Computed values

We ran GGA-PBEsol on wurtzite CdS (P63mc) (+1% uniaxial strain along [0001]) (remark: without LO-TO splitting) and found that its highest zone-center phonon frequency is 293 cm-1. As measured, CdS (F-43m) has a highest zone-centre phonon of 246 cm⁻¹ (film, 4.1 nm, 100 K, in situ resonant Raman).
We ran rVV10 on AgIn2SbTe2 (I-4m2) (remark: without LO-TO splitting) and found that its highest zone-center phonon frequency is 166 cm-1.
When ZnLiRbO₂ (P3m1, no. 156) (cell parameters taken from KLiZnO₂) is calculated with GGA-PBEsol (remark: without LO-TO splitting), the highest zone-center phonon frequency is 583 cm-1.
When Al₂GaP₂As (P3m1, no. 156) is calculated with r2SCAN meta-GGA (remark: without LO-TO splitting), the highest zone-center phonon frequency is 441 cm-1.
We ran DFT-LDA on PbLiNa₂ (F4̄3m, no. 216) (remark: without LO-TO splitting) and found that its highest zone-center phonon frequency is 235 cm-1.
We ran r2SCAN+D3(BJ)-ATM on TiZrSr₂O₆ (C2/m, no. 12) (biaxially strained by +0.8% in the (001) plane) (remark: without LO-TO splitting) and found that its highest zone-center phonon frequency is 815 cm-1.
We ran r2SCAN+rVV10 on galena (lead sulfide) (+3% [110] uniaxial strain) (remark: without LO-TO splitting) and found that its highest zone-center phonon frequency is 64 cm-1. Experiment gives unstrained PbS (Fm-3m) a highest zone-centre phonon of 65 cm⁻¹ (at 300 K).
When Zn₂BaN₂ (P3̄m1, no. 164) is calculated with r2SCAN meta-GGA (remark: without LO-TO splitting), the highest zone-center phonon frequency is 474 cm-1.
When GaInAg₂Te₄ (I4̄, no. 82) (at 4 GPa) is calculated with GGA-PBEsol (remark: without LO-TO splitting), the highest zone-center phonon frequency is 218 cm-1.
When TaTlK₂Se₄ (I4̄2m, no. 121) is calculated with r2SCAN meta-GGA (remark: without LO-TO splitting), the highest zone-center phonon frequency is 271 cm-1.
When RhIrMo₂ (P4/mmm, no. 123) is calculated with optB88-vdW (remark: without LO-TO splitting), the highest zone-center phonon frequency is 195 cm-1.
We ran r2SCAN meta-GGA on ZrZn₂O₄ (Pbam, no. 55) (remark: without LO-TO splitting) and found that its highest zone-center phonon frequency is 684 cm-1.
We ran r2SCAN meta-GGA on FeBaSO₆ (P312, no. 149) (remark: without LO-TO splitting) and found that its highest zone-center phonon frequency is 790 cm-1.
When TiMg₂Se₄ (Fd3̄m, no. 227) (at 1.5 GPa) is calculated with r2SCAN meta-GGA (remark: without LO-TO splitting), the highest zone-center phonon frequency is 338 cm-1.
When Al₂Ni (Cmmm, no. 65) is calculated with GGA-PBEsol (remark: without LO-TO splitting), the highest zone-center phonon frequency is 403 cm-1.
We ran MACE-MPA-0 (machine-learned potential) on Al₃RhRu₃Nb (Amm2, no. 38) (remark: without LO-TO splitting) and found that its highest zone-center phonon frequency is 301 cm-1.
We ran HSE06 hybrid DFT on TlCu2InCl6 (R-3) (remark: without LO-TO splitting) and found that its highest zone-center phonon frequency is 280 cm-1.
We ran r2SCAN+D3(BJ) on MoZrS₄ (Pm, no. 6) (biaxially strained by -1.5% in the (001) plane) (remark: without LO-TO splitting) and found that its highest zone-center phonon frequency is 395 cm-1.
When CuNb₂CS₂ (P3m1, no. 156) is calculated with GGA-PBEsol (remark: without LO-TO splitting), the highest zone-center phonon frequency is 642 cm-1.
When Sn₄MgSe₅ (R3̄m, no. 166) (biaxially strained by +1% in the (0001) plane) is calculated with PET-OMat-S (machine-learned potential) (remark: without LO-TO splitting), the highest zone-center phonon frequency is 223 cm-1.
When WYN₃ (P2₁/m, no. 11) is calculated with GGA-PBEsol (remark: without LO-TO splitting), the highest zone-center phonon frequency is 942 cm-1.
When Mg2CoZn2In (C2/m) is calculated with HSE06 hybrid DFT (remark: without LO-TO splitting), the highest zone-center phonon frequency is 282 cm-1.
We ran PET-MAD-S 1.6 (machine-learned potential) on Ca3In2Al (P4/mmm) (remark: without LO-TO splitting) and found that its highest zone-center phonon frequency is 213 cm-1.
When AlInPSb (Pmm2, no. 25) (at 1 GPa) is calculated with GGA-PBEsol (remark: without LO-TO splitting), the highest zone-center phonon frequency is 378 cm-1.